Computed values

Zr3MoS4Se2Te2 in P1, #1
functional: DFT (LDA)
total magnetic moment per atom: 0.0 Bohr magnetons per atom

YScCd in I4mm, #107
functional: SevenNet-l3i5 (machine-learned potential)
VRH shear modulus G: 15.53 GPa
Hill Young's modulus E_H: 41.42 GPa
elastic stiffness coefficient c11: 58.01 GPa
elastic stiffness coefficient c12: 30.88 GPa
elastic stiffness coefficient c13: 36.48 GPa
elastic stiffness coefficient c33: 50.02 GPa

Na3MnH6 in R-3, #148
functional: hybrid DFT (HSE06)
theoretical band gap E_g: 2.5 eV

Pb3SnTe4 in C2/m, #12
functional: HISS
remark: doubtful
harmonic mean of the directional hole effective masses: 0.101 m_0

ordered Hf0.5Ti0.5Au in P4mm, #99, -0.75% biaxial strain in the (001) plane
functional: DFT-PBEsol
remark: without LO-TO splitting
highest phonon wavenumber at q = 0 (without LO–TO splitting): 256 1/cm

Mg3CdZn2Se6 in P1, #1
functional: DFT (r2SCAN)
volume: 25 Å³/atom

spinel ZnGa2O4 in Fd-3m, #227
functional: DFT (r2SCAN)
isotropic average of the lattice thermal conductivity tensor at room temperature: 25.48 W/(m·K)
lattice thermal conductivity (κ_xx + κ_yy + κ_zz)/3 at room temperature with one isotope per element: 25.92 W/(m·K)
observed: thermal conductivity = 22.1 W/(m K) (spinel, single crystal, 298 K)

Al3P2As in P3m1, #156, +2.25% biaxial strain in the (0001) plane
functional: GFN1-xTB (tight binding)
strain energy per atom: 9.293 meV/atom
average in-plane stress (tensile positive): 2.966 GPa

Zr4Ta4CuAu3 in I4mm, #107
functional: DFT (r2SCAN)
density: 12.83 g/cm3
average nearest-neighbor distance: 2.842 angstrom
a-axis length: 4.875 angstrom
cell parameter along the c axis: 18.98 angstrom
mean Cu-site bond distance (CN = 14): 3.064 angstrom

HfSe2 in P63mc
functional: optB88-vdW
remark: without LO-TO splitting
highest phonon wavenumber at q = 0 (without LO–TO splitting): 220 1/cm

Co4Ni2Al5In in I4/mmm
functional: DFT-PBEsol
DOS near E_F (about ±0.4 eV): 0.571 states/eV per atom
VRH shear modulus G: 78.39 GPa
Hill Young's modulus E_H: 205.1 GPa
maximum zone-centre vibrational frequency of the computational cell: 369.2 1/cm
energy relative to the composition-weighted average of Co2NiAl3 and Co2NiIn3 in their P4/mmm forms: 41.99 meV/atom
ν (Hill average): 0.308

Zr2N2Te in P6_3/mmc, #194, +1% biaxial strain in the (0001) plane
functional: DFT (r2SCAN)
remark: without LO-TO splitting
highest phonon wavenumber at q = 0 (without LO–TO splitting): 614 1/cm

PtAlPb in F-43m
functional: DFT (r2SCAN)
lowest Γ-point phonon frequency excluding acoustic modes (imaginary reported as negative): 133.1 1/cm

InGa2P3 in C222_1, #20, on the lattice of InGa2As3
functional: DFT (r2SCAN)
theoretical minimum vertical band gap: 0.933 eV

Ti2H in C2/m, #12
functional: hybrid DFT (HSE06)
theoretical band gap E_g: 0.0 eV

Ta2Pb in I4/mmm, #139, -3.6% biaxial strain in the (110) plane
functional: MACE-MPA-0 (machine-learned potential)
strain energy per atom: 64.40 meV/atom
average in-plane stress (tensile positive): -16.63 GPa

YVO4 in P4/nbm, #125
functional: PET-OMat-S (machine-learned potential)
isotropic average of the lattice thermal conductivity tensor at room temperature: 4.316 W/(m·K)
κ_lat ⊥ c at room temperature: 4.056 W/(m·K)
lattice thermal conductivity parallel to c (300 K): 4.836 W/(m·K)
lattice thermal conductivity (κ_xx + κ_yy + κ_zz)/3 at room temperature with one isotope per element: 4.320 W/(m·K)
observed: YVO4 (I41/amd): thermal conductivity = 8.9 W/(m K) (in the basal plane, 295 K, quasi-one-dimensional flash method), thermal conductivity = 9.5 W/(m K) (single crystal, along c, undoped, approximate literature average)

Sr2AuGa3 in P-6m2, #187
functional: MS2
DOS near E_F (about ±0.2 eV): 0.641 states/eV per atom

ordered In0.5Ga0.5SeI in Cm, #8, -1.5% biaxial strain in the (010) plane
functional: PET-OMat-S+D3(BJ) (machine-learned potential)
remark: without LO-TO splitting
highest phonon wavenumber at q = 0 (without LO–TO splitting): 249 1/cm

Ge4F4I3Br in Cm, #8
functional: r2SCAN+rVV10
lowest Γ-point phonon frequency excluding acoustic modes (imaginary reported as negative): 38.36 1/cm

AgAu in P4/nmm, #129
functional: WC
remark: doubtful
⟨v_F⟩: 11.70 10⁵ m/s

AlBNP in P3m1, #156, -1.5% biaxial strain in the (0001) plane
functional: DFT-PBEsol
theoretical band gap E_g: 0.9 eV

MgCd5S2Te4 in P3m1, #156, at 6 GPa
functional: hybrid DFT (HSE06)
lowest Γ-point phonon frequency excluding acoustic modes (imaginary reported as negative): 11.37 1/cm

α-TeO2 in P4_12_12, #92, +1.2% uniaxial strain along [100]
functional: HSE12s+SOC
theoretical band gap E_g: 4.2 eV
observed: unstrained TeO2 (α, P41212): optical gap = 3.75 eV

HfPtNiGa in F-43m, #216
functional: DFT-PBEsol
lowest Γ-point phonon frequency excluding acoustic modes (imaginary reported as negative): 62.59 1/cm

MnCo2CuN in P4/mmm
functional: MACE-MPA-0 (machine-learned potential)
lowest Γ-point phonon frequency excluding acoustic modes (imaginary reported as negative): 107.9 1/cm

CaAl2Bi2 in R-3m, #166
functional: N12-SX
volume: 30 Å³/atom

Ba2Au3Pb in Pmm2, #25, on the lattice of Ba2Au3Ge
functional: BLYP
theoretical band gap E_g: 0.0 eV

TaMoCo6 in P4/mmm
functional: EAM (force field)
VRH shear modulus G: 54.90 GPa
Hill Young's modulus E_H: 150.0 GPa
elastic stiffness coefficient c11: 216.2 GPa
elastic stiffness coefficient c12: 171.0 GPa
elastic stiffness coefficient c13: 175.2 GPa
elastic stiffness coefficient c33: 203.0 GPa

ordered Cd0.25Hg0.75Te0.25S0.25Se0.5 in Amm2, #38
functional: SevenNet-0 (machine-learned potential)
remark: without LO-TO splitting
highest phonon wavenumber at q = 0 (without LO–TO splitting): 216 1/cm

CdHg2Zn2S5 in R3m
functional: DSH
theoretical band gap E_g: 1.8 eV

HfFe5 in F-43m, #216, at 5 GPa
functional: optPBE-vdW
DOS near E_F (about ±0.2 eV): 0.898 states/eV per atom
near-E_F spin polarization: -24.23 %
maximum atom-resolved spin moment: 2.766 μB